Simulation summary

Compound; Symmetry; Method; Remark; Bulk modulus B0 [GPa]; lab value
monoclinic yttrium orthoaluminate; #11; r²SCAN; -; 145; YAlO3 (Pnma): bulk modulus 192 GPa
hexagonal Au3Pt2Sr; #191; BEEF-vdW; -; 100; -
orthorhombic CHf4N3; #47; PET-OMat-S (machine-learned potential); -; 251; -
monoclinic Ga2Li2S3Se; #5; PBEsol; -; 45; -
tetragonal Al3Cu4Ti; #139; HSE06; doubtful: it relaxed to a cell whose proportions differ from the given one's by over 8%; 126; -
trigonal Br6MgTh; #162; BEEF-vdW; -; 10; -
orthorhombic BrCl3Li2Mg; #38; PBEsol; -; 26; -
CsNa2I3; P-3m1; PET-OMAD-S (machine-learned potential); -; 13; -
cubic CdPdTi6; #200; PET-MAD-S 1.6 (machine-learned potential); -; 114; -
Ba3OSe2; P-3m1; PBEsol; -; 47; -
orthorhombic H2HfTe; #31; PBEsol; -; 95; -
rhombohedral CaLaPTe; #160; PET-OMAD-S (machine-learned potential); -; 57; -
orthorhombic FGeLaN2; #63; PBEsol; -; 55; -
trigonal CrF6InPb; #143; r2SCAN+rVV10; -; 27; -
Sc2InAl2N5; R3m; PET-OMAD-S (machine-learned potential); -; 216; -
KBaHgSb; F-43m; PET-MAD-S 1.6+D3(BJ) (machine-learned potential); -; 24; -
rhombohedral Ge4Se3SnTe2; #160; PET-OMAD-S (machine-learned potential); -; 42; -
ZrAuIn2; P4/mmm; PBEsol; -; 112; -
LaCo2GeSi; I4mm; PBEsol; -; 128; -
trigonal Bi2Ge2S5; #164; LDA; -; 51; -
tetragonal Cd4S3Te; #115; PBEsol; -; 55; -
triclinic AgAuBaO4Sr; #2; SevenNet-l3i5 (machine-learned potential); -; 70; -
tetragonal CsLi2NaSe2; #99; PET-MAD-S 1.6 (machine-learned potential); -; 21; -
monoclinic Cd3MgSeTe3; #6; PBEsol; -; 42; -
rhombohedral scandium aluminate; #155; PBEsol; -; 211; ScAlO3 (Pnma): bulk modulus 218 GPa (isothermal equation of state from diffraction to 5.2 GPa)
BeZn4Se4Te; Cm; PET-OMAD-S (machine-learned potential); -; 61; -
RbGeH3; P21/m; PBEsol; -; 13; -
Ti6ZnSi; Pm-3; HSE06; -; 130; -
tetragonal C3NbSi2; #119; r²SCAN; -; 208; -
AgGaGeO4; I-4; PBEsol; -; 73; -
CaLa2Se4; Fd-3m; PET-MAD-S 1.6 (machine-learned potential); -; 43; -
tetragonal GaGeNaO4; #82; LDA; doubtful: it relaxed to a cell whose proportions differ from the given one's by over 8%; 45; -